First-principles data

AgPb in Pm-3m / DFT-PBEsol / bulk modulus K: 67 GPa
L10 FeNi, -2% uniaxial strain along [110] / DFT-PBEsol / mean density of states in a window of roughly ±0.2 eV centred on EF: 0.631 states/eV per atom / mean Fermi velocity ⟨vF⟩: 4.520 10⁵ m/s / spin polarization ratio near the Fermi energy: -25.19 % / maximum local spin moment: 2.506 μB / strain energy: 1.657 meV per atom / uniaxial tensile stress (negative in compression): -2.491 GPa; vs expt.: unstrained Fe0.5Ni0.5 (alloy, Fm-3m): ordered moment = 2.6 μB (for Fe, neutron diffraction and magnetometry)
CsCl-type AgSc / DFT (LDA) / formation energy per atom: -0.33 eV per atom; vs expt.: formation enthalpy = -52.5 kJ/mol
tin telluride, free-standing 2D crystal, +0.75% uniaxial strain in its plane, at right angles to a shortest lattice vector / DFT-PBEsol (remark: doubtful: the k-points may have missed a band edge, or a crossing of bands) / ionisation energy: 4.04 eV